We ran r²SCAN+rVV10 on Li2CO3 (space group Imm2) and found that its average volume per atom is 9.6 A^3/atom. Experimentally, Li2CO3 (C2/c) has a volume of 9.74 Å³/atom (diffraction).
When Mn2Ir2Al (space group R-3m) is calculated with DFT (r2SCAN), the average volume per atom is 13.8 A^3/atom.